[MACE-MPA-0 (machine-learned potential)] Ge2SnSiO8 [P1, no. 1], superlattice period 1 + 1: mean atomic volume = 17.0 A^3/atom
[DFT (r2SCAN)] MoTe2, two-dimensional structure: ionization potential (IP) = 5.00 eV
[HSE06@PBE] SnS2, two-dimensional structure: ionization potential (IP) = 7.32 eV
[r2SCAN+rVV10] MoS2, sheet, two layers, turned 180°, S over a hollow: CBM depth below vacuum = 4.26 eV
[PET-OMat-S (machine-learned potential)] CuAu-ordered InGaSb2 [P-4m2, no. 115]: mean atomic volume = 33.2 A^3/atom
[HSE03] SnZnSe2, two-dimensional structure, bilayer, parallel stacking, Se above a hollow site (remark: doubtful): CBM depth below vacuum = 5.62 eV
[PW91] 2H-CuAlO2 [P63/mmc, no. 194] (remark: doubtful): directional harmonic mean hole mass ⟨1/mh*⟩⁻¹ = 4.792 m_e [observed: CuAlO2 (delafossite 3R, R-3m): hole mass = 0.6 m_e (single crystal, in the basal plane, 300 K, ARPES)]
[PET-OMat-S (machine-learned potential)] Na2BiSbS3Te [Cm], 1 + 1 superlattice: mean atomic volume = 26.2 A^3/atom
[DFT-PBE] KNaLi2Cl2I2 [R3m, no. 160], superlattice period 2 + 2: mean atomic volume = 27.7 A^3/atom
[PET-OMat-S (machine-learned potential)] Co2NiIrAl4 [P4/mmm, no. 123], superlattice period 1 + 1: GH = 73.55 GPa, E_Hill = 194.2 GPa, elastic stiffness constant C11 = 314.6 GPa, elastic stiffness constant C12 = 66.54 GPa, elastic stiffness constant C13 = 164.2 GPa, elastic stiffness constant C33 = 204.3 GPa
[PET-OMat-S (machine-learned potential)] GaAlBiSb [P3m1, no. 156], superlattice period 3 + 3: formation enthalpy = -0.02 eV atom⁻¹
[DFT (r2SCAN)] NbP [I41md, no. 109]: formation enthalpy = -1.07 eV atom⁻¹
[DFT (LDA)] NbMoS4 [Cm] (remark: doubtful): density of states within about 0.4 eV of the Fermi energy = 0.436 states/eV per atom
[DFT (r2SCAN)] PdAu [P-6m2, no. 187]: density of states within about 0.4 eV of the Fermi energy = 0.611 states/eV per atom
[PBE+D2] InScSTe2, two-dimensional structure, bilayer, twist angle 180°, S above subsurface Te (remark: doubtful): ionization potential (IP) = 4.94 eV
[GLLB-SC] HfZrO4 [P-4m2, no. 115]: conduction-band effective mass = 1.10 m_e
[DFT-PBEsol] Na2Mg2SbAs [Pmma, no. 51], superlattice period 1 + 1: mean bond length at the Sb site for 9-fold coordination = 3.098 angstrom
[rSCAN] TiMoSiGe [P3m1], 1 + 1 superlattice: density of states within about 0.4 eV of the Fermi energy = 0.572 states/eV per atom
[DFT-PBE] HfZrTi2Si2Ge2 [Pm, no. 6], superlattice period 1 + 1: mean atomic volume = 16.8 A^3/atom
[DFT-PBE] CoIrNi2Cu4 [Pm, no. 6], superlattice period 1 + 1: net magnetization = 0.35 μB per atom
[DFT-PBEsol] CdZnSeTe [Pmm2, no. 25]: conduction-band effective mass = 0.07 m_e
[GFN1-xTB (tight binding)] W2S3Se [P3m1, no. 156]: conduction-band effective mass = 0.60 m_e
[DFT-PBEsol] KLaSn2O6 [P4/mmm, no. 123]: unit cell dimension a = 4.048 angstrom, c-axis lattice parameter = 8.176 angstrom, mass per unit volume = 6.340 g/cm3, mean nearest-neighbor separation = 2.185 angstrom, mean bond length at the Sn site for 6-fold coordination = 2.046 angstrom
[DFT (r2SCAN)] Zr2SnSiO8 [I-4m2, no. 119]: mean atomic volume = 12.1 A^3/atom